Computed values

Compound  Space group  Case  observed  Theory  Remark  Result
Ru4HfSi3  Im-3m  -  -  r2SCAN meta-GGA  -  formation energy -0.70 eV atom⁻¹
monoclinic Cu2ZnIn2Se5  Cm, #8  -  -  r2SCAN meta-GGA  -  formation energy -0.60 eV atom⁻¹
tetragonal Al2SSe2  I4_1md, #109  -  -  r2SCAN meta-GGA  -  lowest ω_opt(Γ) (< 0 if imaginary) 68.30 1/cm; mean phonon thermal conductivity κ_ph at a temperature of 300 K 4.946 W/m·K; basal-plane (⊥ c) lattice thermal conductivity at T = 300 K 5.061 W/m·K; mean phonon thermal conductivity κ_ph at 300 K, excluding phonon-isotope scattering 5.015 W/m·K
trigonal As2Se3  P-3m1, #164  -  As2Se3 (amorphous): optical gap 1.8 eV (approximate)  DFT-LDA  -  calculated bandgap 0.29 eV
CsGeSbI6  P312  at 4 GPa  -  HSE06 hybrid DFT  -  calculated bandgap 2.60 eV
hexagonal BaRh2Ga3  P6/mmm, #191  -  -  DFT (PBEsol)  -  density of states N(E) averaged over approximately E_F ± 0.2 eV 0.719 states/eV per atom
Ag2PbCl4  C2/m  on the lattice of Ag2PbBr4  -  DD-RSH-CAM  -  calculated bandgap 5.34 eV
orthorhombic BaYAgSe3  Cmcm, #63  -  volume 26.36 Å³/atom (diffraction)  HSE06 hybrid DFT  -  mean atomic volume 27.2 Å3/atom
cubic BeZn3S4  P-43m, #215  -  -  DFT (PBEsol)  -  lowest ω_opt(Γ) (< 0 if imaginary) 92.35 1/cm; ⟨ε_∞⟩ 5.909; direction-averaged n(0) 2.431; birefringence Δn (n_e − n_o) 0.000
α-B  R-3m, #166  +1.5% uniaxial strain along [11-20]  unstrained B (R-3m): volume 7.32 Å³/atom (diffraction)  rMS-RPBEl  -  mean atomic volume 7.4 Å3/atom
CuAu-ordered CuGaS2  P-4m2  -  CuGaS2 (chalcopyrite, I-42d): band gap 2.4 eV (300 K)  HSE06 hybrid DFT  -  calculated direct gap E_g,dir 1.737 eV
CuMgZnAlTe4  I-4  -  -  r2SCAN meta-GGA  -  CBM effective mass 0.15 m_e
monoclinic SrGe4O9  C2, #5  -  -  r2SCAN meta-GGA  -  lowest ω_opt(Γ) (< 0 if imaginary) 65.17 1/cm; ⟨ε_∞⟩ 3.251; direction-averaged n(0) 1.803
orthorhombic Cu2ZnSiS2Se2  Fmm2, #42  -  -  r2SCAN meta-GGA  without LO-TO splitting  highest phonon wavenumber at q = 0 (without LO–TO splitting) 458 1/cm
MgCu2SnTe4  P-42m  -  -  r2SCAN meta-GGA  -  density of states N(E) averaged over approximately E_F ± 0.2 eV 0.122 states/eV per atom
YAlSi  P-62m  -  -  HSE06 hybrid DFT  -  density of states N(E) averaged over approximately E_F ± 0.2 eV 0.249 states/eV per atom
cubic In3BN4  P-43m, #215  -  -  r2SCAN meta-GGA  without LO-TO splitting  highest phonon wavenumber at q = 0 (without LO–TO splitting) 689 1/cm
monoclinic Li2BiSbO4  P2/m, #10  -  -  TASK  -  directionally averaged hole effective mass (harmonic mean) 1.219 m_e
Al3N2Sb  P3m1  -  -  RPA@r2SCAN  -  formation energy -0.87 eV atom⁻¹
chalcopyrite CdSiAs2  I-42d  -  a = 5.884, c = 10.882 Å (chalcopyrite, 298 K), density 5.12 g/cm³ (chalcopyrite, from lattice constants)  DFT (PBEsol)  -  unit cell dimension a 5.876 Å; lattice parameter c 10.96 Å; density ρ 5.096 g/cm3; mean NN distance 2.430 Å; average distance d_avg from As to the 4 nearest atoms 2.495 Å
L12 TaCo3  Pm-3m, #221  -  -  EAM (force field)  without LO-TO splitting  highest phonon wavenumber at q = 0 (without LO–TO splitting) 285 1/cm
tetragonal Zn5OSe4  I-4m2, #119  -  -  DFT-LDA  -  mean atomic volume 19.2 Å3/atom
rhombohedral ordered AlAs0.4Sb0.6  R-3m, #166  -3% biaxial strain in the (11-20) plane  -  r2SCAN-L  -  density of states N(E) averaged over approximately E_F ± 0.2 eV 0.417 states/eV per atom; avg. in-plane stress (+ = tension) -3.917 GPa
tetragonal ordered AuBr0.5I0.5  P-42_1m, #113  -  -  PET-MAD-S 1.6+D3(BJ) (machine-learned potential)  -  bulk modulus 20 GPa
Hg2SnPbAs4  I-42m  -  -  SevenNet-0 (machine-learned potential)  -  formation energy 0.04 eV atom⁻¹
rhombohedral Na2InAsI6  R3, #146  -  -  DFT-LDA  -  calculated direct gap E_g,dir 1.115 eV
tetragonal AlCu  I4_1/amd, #141  -  AlCu (C2/m): formation enthalpy -9.8 kcal/mol, or -0.212 eV/atom (298 K)  RPA@r2SCAN  -  formation energy -0.11 eV atom⁻¹
rhombohedral CdZn6Te7  R3m, #160  -  -  MACE-MPA-0 (machine-learned potential)  without LO-TO splitting  highest phonon wavenumber at q = 0 (without LO–TO splitting) 180 1/cm
MAX-phase Ti2AlN  -  -  -  HSE06 hybrid DFT  doubtful: it includes the strain energy of another functional's geometry  formation energy -1.27 eV atom⁻¹
rhombohedral Y2PTe  R-3m, #166  -  -  r2SCAN-L  -  density of states N(E) averaged over approximately E_F ± 0.2 eV 0.386 states/eV per atom; average Fermi velocity 5.688 10⁵ m/s
trigonal ordered Cd0.625Hg0.125Zn0.25S  P3m1, #156  -  -  AM05  -  CBM effective mass 0.12 m_e
rhombohedral RuCuAl4  R-3m, #166  -  -  DFT-LDA  -  density of states N(E) averaged over approximately E_F ± 0.2 eV 0.369 states/eV per atom